Relaxed structures from a DFT study of Al on Mo's site in MoO3 (Pnma)

They can include metastable forms and reference structures, such as a clean host or a free molecule. Learned potentials proposed many of the starting structures, and made any amorphous part.

A periodic cell (1 Al, 31 Mo and 96 O atoms, net moment 1 μB), relaxed in HSE06 with forces of up to 0.40 eV/Å left:
128
Lattice="0 7.3568 -7.8071 0 -7.3568 -7.8071 -13.7642 0 0" pbc="T T T"
O -11.349 0.921 -14.524
Mo -5.454 0.921 -13.971
O -1.227 -0.902 -13.762
O -12.436 0.92 -13.761
O -3.816 0.921 -13.789
O -5.969 -0.918 -13.661
O -7.792 0.921 -13.634
O -9.903 -1.006 -13.514
Mo -8.27 -0.929 -13.324
Mo -1.406 -0.918 -12.052
Mo -1.406 2.76 -12.052
O -5.662 -2.758 -11.777
O -3.042 -0.894 -11.846
O -5.676 0.922 -11.779
O -0.839 0.921 -11.771
O -3.042 2.736 -11.848
O -0.909 -2.752 -11.748
O -12.85 -0.9 -11.747
O -12.849 2.741 -11.746
O -8.074 -0.925 -11.614
O -10.71 0.92 -11.625
O -8.073 2.767 -11.614
O -10.698 -2.78 -11.548
Mo -12.342 -2.754 -11.426
Mo -12.344 0.921 -11.379
Mo -5.456 -2.757 -10.069
Mo -5.471 0.921 -10.07
Mo -5.457 4.598 -10.069
O -3.817 -2.751 -9.892
O -1.203 -0.896 -9.857
O -3.832 0.921 -9.896
O -1.204 2.737 -9.857
O -3.817 4.592 -9.893
O -5.97 -4.594 -9.76
O -1.245 -4.562 -9.85
O -5.982 -0.921 -9.759
O -5.982 2.764 -9.758
O -7.798 -2.767 -9.736
O -12.596 -2.722 -9.726
O -12.509 0.92 -9.674
O -7.779 0.921 -9.738
O -12.597 4.564 -9.727
O -7.8 4.609 -9.735
O -9.931 -4.698 -9.574
O -9.938 -0.903 -9.611
O -9.938 2.744 -9.611
Mo -8.289 -4.606 -9.423
Mo -8.299 -0.919 -9.431
Mo -8.299 2.761 -9.431
Mo -1.429 -4.553 -8.141
Mo -1.413 -0.899 -8.148
Mo -1.413 2.74 -8.148
Mo -1.429 6.395 -8.141
O -3.053 -0.89 -7.959
O -3.053 2.731 -7.958
Al -12.797 -6.436 -7.889
O -5.66 -6.437 -7.872
O -0.869 -6.436 -7.892
O -3.067 -4.607 -7.928
O -5.658 -2.755 -7.876
O -5.668 0.92 -7.876
O -5.658 4.598 -7.876
O -3.068 6.449 -7.929
O -12.951 -4.578 -7.835
O -0.942 -2.733 -7.818
O -12.886 -0.917 -7.789
O -0.893 0.921 -7.82
O -12.886 2.758 -7.79
O -0.943 4.575 -7.819
O -12.951 6.419 -7.835
O -8.069 -4.607 -7.717
O -10.755 -2.821 -7.722
O -8.085 -0.921 -7.723
O -8.085 2.762 -7.723
O -10.755 4.664 -7.724
O -8.065 6.449 -7.717
O -10.725 0.921 -7.636
Mo -12.39 -2.82 -7.504
Mo -12.365 0.921 -7.468
Mo -12.39 4.661 -7.505
Mo -5.456 -2.754 -6.167
Mo -5.455 0.921 -6.168
Mo -5.455 4.596 -6.167
O -1.225 -4.613 -5.955
O -3.816 -2.753 -5.981
O -3.816 0.92 -5.994
O -3.815 4.595 -5.981
O -5.969 -4.597 -5.856
O -5.97 -0.915 -5.854
O -1.223 -0.898 -5.936
O -1.223 2.741 -5.936
O -5.97 2.756 -5.856
O -12.557 -2.759 -5.781
O -7.741 -2.751 -5.835
O -12.577 0.921 -5.752
O -7.784 0.92 -5.837
O -12.556 4.599 -5.781
O -7.741 4.593 -5.836
O -9.903 -4.508 -5.704
O -9.924 -0.954 -5.731
O -9.924 2.796 -5.73
Mo -8.27 -4.586 -5.517
Mo -8.289 -0.921 -5.529
Mo -8.288 2.762 -5.529
Mo -1.425 -0.913 -4.231
Mo -1.425 2.755 -4.231
O -3.064 2.753 -4.05
O -5.663 -2.759 -3.97
O -3.064 -0.911 -4.05
O -5.658 0.922 -3.973
O -0.909 -2.762 -3.941
O -12.865 -0.906 -3.886
O -0.904 0.921 -3.889
O -12.865 2.748 -3.885
O -8.104 -0.916 -3.816
O -10.699 0.922 -3.839
O -8.102 2.757 -3.817
O -10.697 -2.734 -3.741
Mo -12.342 -2.761 -3.619
Mo -12.327 0.921 -3.614
Mo -5.456 0.921 -2.264
O -3.816 0.921 -2.079
O -1.245 -0.952 -2.042
O -5.97 -0.921 -1.955
O -12.446 0.92 -1.87
O -7.74 0.921 -1.934
O -9.931 -0.812 -1.762
Mo -8.289 -0.907 -1.615

A periodic cell (1 Al, 31 Mo and 96 O atoms, charge -1), relaxed in HSE06 with forces of up to 0.18 eV/Å left:
128
Lattice="0 7.3568 -7.8071 0 -7.3568 -7.8071 -13.7642 0 0" pbc="T T T"
O -11.3 0.921 -14.495
Mo -5.457 0.921 -13.967
O -1.227 -0.93 -13.755
O -3.822 0.92 -13.782
O -5.967 -0.919 -13.66
O -12.456 0.924 -13.607
O -7.81 0.921 -13.64
O -9.905 -1.051 -13.496
Mo -8.279 -0.928 -13.326
Mo -1.395 -0.919 -12.049
Mo -1.395 2.76 -12.049
O -5.659 -2.76 -11.775
O -3.036 -0.893 -11.842
O -5.68 0.921 -11.778
O -0.854 0.92 -11.794
O -3.036 2.735 -11.843
O -0.923 -2.769 -11.741
O -12.869 -0.959 -11.711
O -10.646 0.92 -11.667
O -12.87 2.801 -11.708
O -8.065 -0.925 -11.614
O -8.064 2.767 -11.613
O -10.705 -2.794 -11.542
Mo -12.291 0.921 -11.547
Mo -12.353 -2.76 -11.412
Mo -5.454 -2.759 -10.066
Mo -5.469 0.921 -10.069
Mo -5.454 4.6 -10.066
O -1.247 -4.587 -9.852
O -3.816 -2.76 -9.887
O -1.219 -0.904 -9.863
O -3.83 0.922 -9.898
O -1.22 2.745 -9.863
O -3.816 4.601 -9.887
O -5.97 -4.595 -9.758
O -5.974 -0.922 -9.758
O -12.518 0.92 -9.805
O -5.975 2.764 -9.757
O -12.596 -2.775 -9.709
O -7.793 -2.769 -9.74
O -7.777 0.921 -9.739
O -12.597 4.618 -9.709
O -7.794 4.611 -9.74
O -9.931 -4.694 -9.578
O -9.935 -0.917 -9.622
O -9.935 2.758 -9.622
Mo -8.292 -4.606 -9.424
Mo -8.298 -0.921 -9.44
Mo -8.298 2.763 -9.44
Mo -1.413 -0.905 -8.156
Mo -1.412 2.747 -8.156
Mo -1.406 -4.572 -8.143
Mo -1.406 6.414 -8.143
O -3.056 -0.888 -7.956
O -3.055 2.731 -7.954
O -5.663 -6.436 -7.87
O -0.844 -6.436 -7.851
O -3.046 -4.632 -7.908
O -5.657 -2.757 -7.875
O -5.665 0.92 -7.878
O -5.658 4.599 -7.875
O -3.046 6.472 -7.911
O -12.977 -4.565 -7.802
O -0.955 -2.735 -7.827
O -12.9 -0.925 -7.834
O -0.899 0.921 -7.843
O -12.9 2.766 -7.835
O -0.953 4.577 -7.828
O -12.976 6.407 -7.8
Al -12.716 -6.436 -7.741
O -8.073 -4.599 -7.716
O -10.758 -2.821 -7.716
O -8.085 -0.922 -7.73
O -10.722 0.921 -7.718
O -8.086 2.764 -7.73
O -10.757 4.662 -7.717
O -8.071 6.441 -7.716
Mo -12.396 -2.816 -7.499
Mo -12.366 0.921 -7.548
Mo -12.395 4.658 -7.499
Mo -5.454 -2.755 -6.166
Mo -5.452 0.921 -6.169
Mo -5.454 4.597 -6.166
O -3.816 -2.755 -5.978
O -3.814 0.92 -5.993
O -3.816 4.597 -5.978
O -5.966 -4.596 -5.854
O -1.225 -4.586 -5.947
O -5.965 -0.914 -5.855
O -1.228 -0.894 -5.945
O -1.227 2.737 -5.945
O -5.965 2.755 -5.856
O -12.562 -2.72 -5.778
O -7.736 -2.745 -5.835
O -12.558 0.921 -5.83
O -7.774 0.921 -5.845
O -12.561 4.559 -5.778
O -7.736 4.587 -5.835
O -9.905 -4.463 -5.686
O -9.921 -0.942 -5.734
O -9.921 2.783 -5.735
Mo -8.279 -4.587 -5.518
Mo -8.287 -0.918 -5.532
Mo -8.287 2.76 -5.533
Mo -1.425 -0.913 -4.24
Mo -1.425 2.756 -4.24
O -3.067 2.746 -4.051
O -5.659 -2.756 -3.967
O -3.067 -0.903 -4.048
O -5.657 0.921 -3.971
O -0.923 -2.745 -3.934
O -12.896 -0.888 -3.885
O -0.903 0.921 -3.901
O -12.896 2.73 -3.884
O -8.102 -0.909 -3.818
O -10.734 0.921 -3.825
O -8.101 2.751 -3.819
O -10.706 -2.722 -3.734
Mo -12.354 -2.754 -3.604
Mo -12.361 0.921 -3.562
Mo -5.454 0.921 -2.261
O -3.817 0.921 -2.073
O -5.97 -0.919 -1.952
O -1.244 -0.928 -2.045
O -7.742 0.921 -1.928
O -9.931 -0.818 -1.769
O -12.456 0.92 -1.82
Mo -8.292 -0.909 -1.616

A periodic cell (1 Al, 31 Mo and 96 O atoms, charge -2, net moment 1 μB), relaxed in HSE06 with forces of up to 0.18 eV/Å left:
128
Lattice="0 7.3568 -7.8071 0 -7.3568 -7.8071 -13.7642 0 0" pbc="T T T"
Mo -5.47 0.919 -13.968
O -3.838 0.919 -13.763
O -5.977 -0.922 -13.664
O -1.208 -0.939 -13.706
O -7.784 0.92 -13.657
O -9.949 -0.925 -13.518
Mo -8.317 -0.918 -13.355
O -12.529 0.919 -13.438
Mo -1.408 -0.916 -12.007
Mo -1.408 2.755 -12.007
O -5.665 -2.765 -11.779
O -3.057 -0.95 -11.828
O -5.685 0.92 -11.778
O -3.057 2.789 -11.829
O -0.912 -2.781 -11.703
O -12.88 -0.984 -11.669
O -0.97 0.919 -11.71
O -12.879 2.823 -11.67
O -10.699 -2.772 -11.58
O -8.09 -0.924 -11.642
Mo -12.26 0.919 -11.619
O -10.603 0.919 -11.576
O -8.09 2.763 -11.642
Mo -12.346 -2.763 -11.396
Mo -5.469 -2.765 -10.067
Mo -5.472 0.919 -10.069
Mo -5.469 4.603 -10.067
O -3.834 -2.78 -9.868
O -3.835 0.92 -9.892
O -3.834 4.619 -9.868
O -5.983 -4.602 -9.761
O -1.186 -4.632 -9.83
O -7.779 -2.766 -9.757
O -5.978 -0.922 -9.765
O -1.23 -0.942 -9.839
O -12.582 0.919 -9.827
O -7.796 0.92 -9.757
O -5.978 2.761 -9.764
O -1.23 2.781 -9.839
O -7.779 4.605 -9.757
O -12.545 -2.827 -9.686
O -12.545 4.666 -9.686
O -9.945 -4.609 -9.627
O -9.94 -0.962 -9.631
O -9.941 2.801 -9.632
Mo -8.307 -0.926 -9.456
Mo -8.307 2.765 -9.456
Mo -8.314 -4.604 -9.44
Mo -1.324 -4.613 -8.117
Mo -1.394 -0.922 -8.132
Mo -1.394 2.761 -8.132
Mo -1.324 6.452 -8.118
O -5.664 -6.438 -7.874
O -2.968 -4.674 -7.882
O -5.68 -2.761 -7.877
O -12.895 -0.944 -7.863
O -3.04 -0.919 -7.921
O -5.677 0.919 -7.88
O -12.895 2.783 -7.863
O -3.04 2.758 -7.921
O -5.68 4.601 -7.877
O -2.968 6.512 -7.884
O -0.752 -6.437 -7.768
O -0.915 -2.759 -7.817
O -10.691 0.919 -7.8
O -0.92 0.919 -7.846
O -0.914 4.598 -7.817
O -10.754 -6.437 -7.671
O -12.914 -4.577 -7.707
O -8.097 -4.592 -7.73
O -10.719 -2.8 -7.668
O -8.091 -0.922 -7.744
Mo -12.341 0.92 -7.654
O -8.092 2.761 -7.744
O -10.719 4.64 -7.669
O -12.914 6.417 -7.707
O -8.097 6.432 -7.73
Al -12.516 -6.437 -7.459
Mo -12.365 -2.81 -7.476
Mo -12.365 4.649 -7.477
Mo -5.469 -2.761 -6.167
Mo -5.473 0.919 -6.168
Mo -5.469 4.6 -6.167
O -3.832 -2.756 -5.992
O -3.836 0.92 -5.984
O -3.831 4.596 -5.992
O -5.977 -4.596 -5.858
O -1.207 -4.579 -5.899
O -5.983 -0.92 -5.861
O -1.213 -0.913 -5.934
O -12.537 0.92 -5.937
O -7.781 0.92 -5.856
O -5.983 2.759 -5.862
O -1.213 2.753 -5.934
O -7.788 -2.757 -5.85
O -12.558 -2.695 -5.761
O -12.558 4.534 -5.762
O -7.788 4.596 -5.85
O -9.949 -4.592 -5.71
O -9.942 -0.911 -5.743
O -9.942 2.75 -5.743
Mo -8.317 -4.599 -5.548
Mo -8.309 -0.92 -5.55
Mo -8.309 2.759 -5.55
Mo -1.396 -0.919 -4.227
Mo -1.396 2.758 -4.227
O -5.665 -2.754 -3.972
O -3.041 -0.908 -4.023
O -5.676 0.92 -3.974
O -3.042 2.747 -4.023
O -0.912 -2.737 -3.897
O -12.893 -0.894 -3.899
O -0.885 0.92 -3.919
O -12.893 2.734 -3.899
O -10.699 -2.746 -3.773
O -8.108 -0.915 -3.837
O -10.724 0.92 -3.809
O -8.108 2.754 -3.837
Mo -12.346 -2.754 -3.589
Mo -12.361 0.92 -3.547
Mo -5.466 0.919 -2.263
O -3.83 0.919 -2.082
O -5.983 -0.916 -1.955
O -1.185 -0.886 -2.023
O -7.781 0.92 -1.944
O -9.945 -0.908 -1.82
O -12.491 0.92 -1.843
Mo -8.314 -0.914 -1.633

The host's own cell (MoO3), relaxed in DD-RSH-CAM with the lattice held:
{"group": "Pnma", "cell": {"a": 13.764, "b": 3.678, "c": 3.904}, "sites": [["Mo", "4c", 0.1006, 0.25, 0.0857], ["O", "4c", 0.0636, 0.75, 0.0058], ["O", "4c", 0.0876, 0.25, 0.5191], ["O", "4c", 0.2183, 0.25, 0.0331]]}

A periodic cell (1 Al, 31 Mo and 96 O atoms, charge +1), relaxed in DD-RSH-CAM with forces of up to 0.36 eV/Å left:
128
Lattice="0 7.3568 -7.8071 0 -7.3568 -7.8071 -13.7642 0 0" pbc="T T T"
O -11.269 0.921 -14.498
Mo -5.487 0.92 -13.996
O -1.203 -0.888 -13.76
O -12.243 0.92 -13.842
O -3.865 0.92 -13.792
O -6.003 -0.92 -13.683
O -9.858 -0.908 -13.567
O -7.736 0.92 -13.632
Mo -8.236 -0.922 -13.321
Mo -1.372 -0.929 -12.061
Mo -1.372 2.769 -12.061
O -5.688 -2.755 -11.785
O -0.872 -2.75 -11.758
O -2.985 -0.89 -11.843
O -5.681 0.92 -11.783
O -0.787 0.92 -11.774
O -2.985 2.731 -11.843
O -12.87 -0.878 -11.706
O -12.87 2.718 -11.706
O -10.735 -2.753 -11.567
O -8.101 -0.919 -11.631
O -10.835 0.92 -11.582
O -8.101 2.76 -11.631
Mo -12.357 -2.759 -11.413
Mo -12.433 0.92 -11.229
Mo -5.499 -2.754 -10.095
Mo -5.509 0.92 -10.091
Mo -5.499 4.595 -10.095
O -3.878 -2.74 -9.903
O -3.89 0.92 -9.882
O -3.877 4.58 -9.902
O -6.001 -4.594 -9.785
O -1.235 -4.554 -9.835
O -6.022 -0.921 -9.781
O -1.169 -0.894 -9.842
O -1.169 2.734 -9.842
O -6.022 2.761 -9.781
O -7.788 -2.764 -9.735
O -12.588 -2.745 -9.73
O -7.767 0.92 -9.729
O -12.589 4.585 -9.73
O -7.788 4.604 -9.735
O -9.89 -4.704 -9.588
O -9.899 -0.896 -9.611
O -9.899 2.736 -9.612
O -12.531 0.92 -9.546
Mo -8.263 -4.607 -9.421
Mo -8.276 -0.92 -9.414
Mo -8.276 2.76 -9.414
Al -12.896 -6.437 -8.136
Mo -1.44 -4.542 -8.146
Mo -1.37 -0.899 -8.148
Mo -1.37 2.739 -8.148
Mo -1.44 6.382 -8.146
O -2.989 -0.903 -7.954
O -2.989 2.743 -7.954
O -5.666 -6.436 -7.878
O -0.919 -6.437 -7.928
O -3.057 -4.564 -7.939
O -5.674 -2.755 -7.881
O -5.694 0.92 -7.879
O -5.674 4.595 -7.881
O -3.057 6.404 -7.939
O -12.925 -4.649 -7.831
O -0.894 -2.746 -7.821
O -0.864 0.92 -7.813
O -0.894 4.586 -7.821
O -12.925 6.489 -7.831
O -8.057 -4.606 -7.735
O -10.793 -2.83 -7.727
O -12.875 -0.931 -7.743
O -8.084 -0.924 -7.726
O -12.875 2.771 -7.742
O -8.085 2.765 -7.726
O -10.792 4.669 -7.727
O -8.057 6.447 -7.735
O -10.753 0.92 -7.581
Mo -12.405 -2.844 -7.494
Mo -12.405 4.684 -7.494
Mo -12.374 0.92 -7.445
Mo -5.494 -2.751 -6.19
Mo -5.499 0.92 -6.19
Mo -5.494 4.592 -6.19
O -1.203 -4.629 -5.953
O -3.874 -2.754 -5.978
O -3.878 0.921 -5.998
O -3.874 4.594 -5.978
O -6.003 -4.596 -5.876
O -6.012 -0.917 -5.874
O -1.207 -0.907 -5.923
O -1.207 2.747 -5.923
O -6.012 2.758 -5.874
O -9.858 -4.608 -5.76
O -12.555 -2.83 -5.79
O -7.745 -2.761 -5.829
O -7.78 0.92 -5.828
O -7.746 4.601 -5.829
O -12.556 4.671 -5.79
O -9.888 -0.963 -5.74
O -12.625 0.92 -5.736
O -9.889 2.803 -5.74
Mo -8.236 -4.594 -5.514
Mo -8.27 -0.922 -5.519
Mo -8.27 2.763 -5.519
Mo -1.398 -0.906 -4.235
Mo -1.398 2.746 -4.236
O -5.687 -2.761 -3.978
O -0.873 -2.766 -3.951
O -3.016 -0.912 -4.044
O -5.671 0.92 -3.98
O -3.016 2.752 -4.044
O -12.847 -0.914 -3.915
O -10.691 0.92 -3.932
O -0.882 0.92 -3.893
O -12.847 2.754 -3.915
O -10.735 -2.763 -3.76
O -8.104 -0.92 -3.826
O -8.104 2.76 -3.826
Mo -12.3 0.92 -3.728
Mo -12.357 -2.758 -3.606
Mo -5.492 0.92 -2.289
O -3.871 0.92 -2.076
O -1.235 -0.963 -2.028
O -6.001 -0.923 -1.978
O -12.403 0.92 -1.979
O -7.726 0.92 -1.933
O -9.89 -0.812 -1.78
Mo -8.263 -0.91 -1.614

A periodic cell (1 Al, 31 Mo and 96 O atoms, charge +1, net moment 2 μB), relaxed in DD-RSH-CAM with forces of up to 0.35 eV/Å left:
128
Lattice="0 7.3568 -7.8071 0 -7.3568 -7.8071 -13.7642 0 0" pbc="T T T"
O -11.099 0.92 -14.558
Mo -5.477 0.92 -13.994
O -12.057 0.919 -13.871
O -1.224 -0.889 -13.772
O -3.855 0.92 -13.792
O -5.986 -0.921 -13.68
O -7.736 0.92 -13.616
O -9.833 -0.96 -13.524
Mo -8.211 -0.93 -13.299
Mo -1.38 -0.933 -12.072
Mo -1.38 2.774 -12.072
O -5.679 -2.756 -11.781
O -0.888 -2.752 -11.764
O -2.991 -0.887 -11.839
O -5.67 0.92 -11.778
O -0.793 0.92 -11.787
O -2.991 2.727 -11.839
O -12.892 -0.876 -11.706
O -12.892 2.716 -11.706
O -10.752 -2.746 -11.565
O -8.062 -0.923 -11.608
O -10.856 0.92 -11.589
O -8.062 2.764 -11.608
Mo -12.375 -2.758 -11.416
Mo -12.451 0.92 -11.226
Mo -5.49 -2.756 -10.092
Mo -5.5 0.92 -10.086
Mo -5.49 4.597 -10.092
O -3.868 -2.742 -9.903
O -3.88 0.92 -9.876
O -3.868 4.582 -9.903
O -5.993 -4.594 -9.78
O -1.26 -4.549 -9.836
O -6.007 -0.922 -9.774
O -1.182 -0.889 -9.843
O -1.182 2.73 -9.843
O -6.007 2.763 -9.774
O -7.781 -2.765 -9.724
O -12.609 -2.748 -9.733
O -7.755 0.92 -9.72
O -12.609 4.588 -9.733
O -7.781 4.605 -9.724
O -9.881 -4.707 -9.582
O -9.889 -0.892 -9.605
O -9.889 2.733 -9.605
O -12.538 0.92 -9.546
Mo -8.254 -4.606 -9.411
Mo -8.266 -0.919 -9.407
Mo -8.266 2.759 -9.407
Al -12.983 -6.437 -8.203
Mo -1.384 -0.898 -8.151
Mo -1.383 2.738 -8.151
Mo -1.473 -4.527 -8.145
Mo -1.473 6.367 -8.145
O -3.002 -0.906 -7.956
O -3.002 2.746 -7.956
O -5.664 -6.437 -7.874
O -0.964 -6.437 -7.936
O -12.955 -4.663 -7.85
O -3.089 -4.548 -7.938
O -5.662 -2.754 -7.877
O -5.685 0.92 -7.876
O -5.662 4.594 -7.877
O -3.089 6.388 -7.938
O -12.955 6.503 -7.85
O -0.912 -2.745 -7.822
O -0.878 0.92 -7.816
O -0.912 4.585 -7.822
O -8.054 -4.611 -7.724
O -10.809 -2.847 -7.731
O -12.883 -0.931 -7.745
O -8.073 -0.925 -7.719
O -12.883 2.771 -7.745
O -8.073 2.765 -7.719
O -10.809 4.688 -7.732
O -8.053 6.452 -7.724
O -10.762 0.92 -7.569
Mo -12.423 -2.856 -7.505
Mo -12.383 0.92 -7.453
Mo -12.423 4.696 -7.505
Mo -5.481 -2.749 -6.186
Mo -5.487 0.92 -6.187
Mo -5.481 4.59 -6.186
O -1.224 -4.628 -5.965
O -3.861 -2.747 -5.973
O -3.865 0.92 -6.002
O -3.861 4.587 -5.973
O -5.986 -4.596 -5.873
O -5.997 -0.915 -5.869
O -1.219 -0.901 -5.925
O -1.219 2.742 -5.925
O -5.997 2.755 -5.869
O -12.572 -2.84 -5.803
O -7.72 -2.758 -5.82
O -7.774 0.92 -5.822
O -7.72 4.598 -5.82
O -12.572 4.68 -5.803
O -9.833 -4.556 -5.717
O -9.877 -0.978 -5.739
O -12.65 0.92 -5.744
O -9.877 2.818 -5.739
Mo -8.211 -4.587 -5.492
Mo -8.259 -0.922 -5.514
Mo -8.259 2.762 -5.514
Mo -1.416 -0.906 -4.239
Mo -1.416 2.746 -4.238
O -3.034 -0.914 -4.052
O -3.034 2.754 -4.052
O -5.679 -2.76 -3.974
O -0.888 -2.765 -3.957
O -5.665 0.92 -3.978
O -12.853 -0.917 -3.929
O -10.692 0.92 -3.943
O -0.903 0.92 -3.892
O -12.852 2.757 -3.929
O -10.752 -2.77 -3.758
O -8.098 -0.92 -3.821
Mo -12.303 0.92 -3.754
O -8.098 2.76 -3.821
Mo -12.375 -2.759 -3.609
Mo -5.487 0.92 -2.288
O -3.866 0.92 -2.075
O -1.261 -0.967 -2.029
O -5.993 -0.922 -1.973
O -12.423 0.92 -2.007
O -7.718 0.92 -1.927
O -9.881 -0.809 -1.775
Mo -8.255 -0.91 -1.604

A periodic cell (1 Al, 31 Mo and 96 O atoms, net moment 1 μB), relaxed in DD-RSH-CAM with forces of up to 0.15 eV/Å left:
128
Lattice="0 7.3568 -7.8071 0 -7.3568 -7.8071 -13.7642 0 0" pbc="T T T"
O -11.379 0.921 -14.507
Mo -5.483 0.921 -13.987
O -1.214 -0.908 -13.761
O -12.443 0.921 -13.759
O -3.864 0.921 -13.783
O -5.99 -0.918 -13.675
O -7.768 0.921 -13.625
O -9.856 -0.99 -13.523
Mo -8.241 -0.926 -13.309
Mo -1.375 -0.921 -12.069
Mo -1.376 2.763 -12.069
O -5.672 -2.757 -11.775
O -0.886 -2.756 -11.763
O -2.992 -0.892 -11.846
O -5.684 0.922 -11.778
O -0.819 0.921 -11.789
O -2.992 2.734 -11.847
O -12.871 -0.901 -11.727
O -12.871 2.743 -11.727
O -10.746 -2.776 -11.558
O -8.07 -0.92 -11.616
O -10.762 0.921 -11.624
O -8.069 2.762 -11.615
Mo -12.372 -2.753 -11.409
Mo -12.374 0.921 -11.355
Mo -5.486 -2.756 -10.085
Mo -5.499 0.921 -10.086
Mo -5.486 4.598 -10.085
O -1.24 -4.564 -9.854
O -3.865 -2.752 -9.889
O -1.194 -0.896 -9.858
O -3.879 0.921 -9.89
O -1.194 2.738 -9.859
O -3.865 4.593 -9.889
O -5.991 -4.594 -9.774
O -6.002 -0.921 -9.772
O -6.002 2.763 -9.771
O -7.776 -2.766 -9.725
O -12.605 -2.726 -9.729
O -12.522 0.921 -9.671
O -7.756 0.921 -9.723
O -12.606 4.568 -9.729
O -7.777 4.608 -9.725
O -9.881 -4.691 -9.582
O -9.887 -0.904 -9.613
O -9.887 2.745 -9.614
Mo -8.257 -4.604 -9.408
Mo -8.267 -0.919 -9.414
Mo -8.268 2.761 -9.414
Mo -1.403 -4.558 -8.162
Mo -1.383 -0.899 -8.167
Mo -1.383 2.741 -8.167
Mo -1.403 6.4 -8.162
O -3.004 -0.889 -7.958
O -3.004 2.73 -7.957
Al -12.797 -6.436 -7.882
O -5.668 -6.436 -7.87
O -0.863 -6.436 -7.902
O -3.02 -4.61 -7.921
O -5.668 -2.756 -7.875
O -5.677 0.921 -7.875
O -5.668 4.599 -7.875
O -3.021 6.451 -7.922
O -12.972 -4.573 -7.83
O -0.925 -2.735 -7.837
O -12.908 -0.917 -7.774
O -0.874 0.921 -7.835
O -12.908 2.759 -7.774
O -0.925 4.577 -7.837
O -12.972 6.415 -7.83
O -8.06 -4.603 -7.719
O -10.805 -2.82 -7.725
O -8.075 -0.922 -7.724
O -8.075 2.764 -7.724
O -10.805 4.661 -7.725
O -8.057 6.445 -7.719
O -10.775 0.921 -7.636
Mo -12.421 -2.816 -7.488
Mo -12.421 4.657 -7.488
Mo -12.396 0.921 -7.448
Mo -5.486 -2.755 -6.183
Mo -5.484 0.921 -6.185
Mo -5.486 4.597 -6.183
O -1.214 -4.607 -5.954
O -3.866 -2.753 -5.976
O -3.864 0.921 -5.991
O -3.866 4.595 -5.976
O -5.99 -4.597 -5.869
O -5.992 -0.915 -5.869
O -1.214 -0.899 -5.935
O -1.214 2.74 -5.935
O -5.992 2.757 -5.869
O -12.566 -2.768 -5.782
O -7.725 -2.752 -5.818
O -12.589 0.921 -5.751
O -7.761 0.921 -5.823
O -12.566 4.609 -5.782
O -7.725 4.594 -5.818
O -9.856 -4.525 -5.714
O -9.874 -0.95 -5.731
O -9.874 2.792 -5.73
Mo -8.241 -4.589 -5.501
Mo -8.258 -0.919 -5.511
Mo -8.258 2.761 -5.511
Mo -1.397 -0.912 -4.247
Mo -1.397 2.754 -4.248
O -5.673 -2.758 -3.968
O -0.886 -2.759 -3.956
O -3.017 -0.911 -4.049
O -5.666 0.921 -3.972
O -3.017 2.752 -4.049
O -12.882 -0.903 -3.873
O -0.881 0.921 -3.903
O -12.883 2.745 -3.873
O -10.745 -2.738 -3.751
O -8.093 -0.914 -3.816
O -10.755 0.921 -3.834
O -8.092 2.756 -3.817
Mo -12.372 -2.762 -3.602
Mo -12.363 0.921 -3.589
Mo -5.484 0.921 -2.281
O -3.865 0.921 -2.074
O -1.24 -0.951 -2.047
O -5.991 -0.921 -1.968
O -12.453 0.92 -1.856
O -7.723 0.921 -1.917
O -9.881 -0.822 -1.772
Mo -8.257 -0.91 -1.601
